Calculated properties

KAgF<sub>2</sub> (P6<sub>3</sub>/mmc), (11-20)-plane biaxial strain: +3%, cell clamped out of plane
functional: r2SCAN+D3(BJ)
remark: without LO-TO splitting
maximum zone-center phonon frequency (no LO-TO splitting): 332 cm⁻¹

Co<sub>5</sub>Pd (P-3m1)
functional: r2SCAN
remark: without LO-TO splitting
maximum zone-center phonon frequency (no LO-TO splitting): 276 cm⁻¹

ZnSe (R3m)
functional: HISS+SOC
computed minimum direct band gap: 2.749 eV
experiment: ZnSe (F-43m): band gap 2.7 eV (bulk)

Mg4ZnSe5 (R3m)
functional: PET-OMat-S (machine-learned potential)
bulk modulus K: 46 GPa

AgNO3 (R-3c)
functional: PET-OMat-S+D3(BJ) (machine-learned potential)
volume per atom: 13.3 Å³ per atom
experiment: AgNO3 (Pbca): volume 12.97 Å³/atom (diffraction)

HfSnSe<sub>2</sub>Te<sub>2</sub> (P-3m1), ε_[0001] = -1.2%, uniaxial
functional: r2SCAN+D3(BJ)
strain averaged over the two transverse directions: 0.129 %

Ca<sub>3</sub>YPt<sub>4</sub>Cd<sub>2</sub> (C2)
functional: mTASK
near-Fermi-level density of states (DOS, window half-width ≈ 0.4 eV): 0.371 states/eV per atom

ordered HfS<sub>0.5</sub>SeTe<sub>0.5</sub> (P3m1), ε_[11-20] = +1.5%, uniaxial
functional: BEEF-vdW
volume per atom: 28.2 Å³ per atom